DFT results

With AM05, we obtain for HfCuCd [P4/nmm] a volume per atom of 18 Å3/atom.
With PET-OMAD-S (machine-learned potential), we obtain for KBC [P63/mmc] a volume per atom of 11 Å3/atom.
With DFT-PBEsol, we obtain for HfAuGa [F-43m] a volume per atom of 20 Å3/atom.
With DFT (r2SCAN), we obtain for CuAu-type NbIr ((110) biaxial strain, ε = -1.6%) a volume per atom of 16 Å3/atom. Experimentally, unstrained NbIr (P4/mmm) has a volume of 15.68 Å³/atom (diffraction).
Calculations on Ta4WRu3 [I4/mmm] with DFT-PBEsol yield a volume per atom of 16 Å3/atom.
Calculations on Nb2WMo4 [R3m] with DFT (r2SCAN) yield a volume per atom of 16 Å3/atom.
With SCAN+rVV10, we obtain for Li3PS4 [P-43m] a volume per atom of 26 Å3/atom.
With DFT (r2SCAN), we obtain for Nb6IrPt [Pm-3] a volume per atom of 17 Å3/atom.
Calculations on Ba2MgAlBO6 [R3m] with r2SCAN+D4 yield a volume per atom of 13 Å3/atom.
With HISS, we obtain for Lu2AsBi [R-3m] ((0001) biaxial strain, ε = +2.4%) a volume per atom of 27 Å3/atom.
Calculations on V2Sn [I4/mmm] (at 6 GPa) with r2SCAN-L yield a volume per atom of 15 Å3/atom.
Calculations on ilmenite ZnSnO3 (ε_[0001] = +1.2%, uniaxial) with rigid-ion Morse (force field) yield a volume per atom of 11 Å3/atom.
Calculations on KInF2Cl2 [P4/mmm] with PET-MAD-S 1.6 (machine-learned potential) yield a volume per atom of 24 Å3/atom.
With optB86b-vdW, we obtain for Ba2ZrSnO6 [Fm-3m] a volume per atom of 15 Å3/atom.
Calculations on Ru2Pt3Ag [P4/mmm] with DFT-PBEsol yield a volume per atom of 15 Å3/atom.
With r2SCAN+D3(BJ), we obtain for GaBr2I [C2/m] (at 2 GPa) a volume per atom of 33 Å3/atom.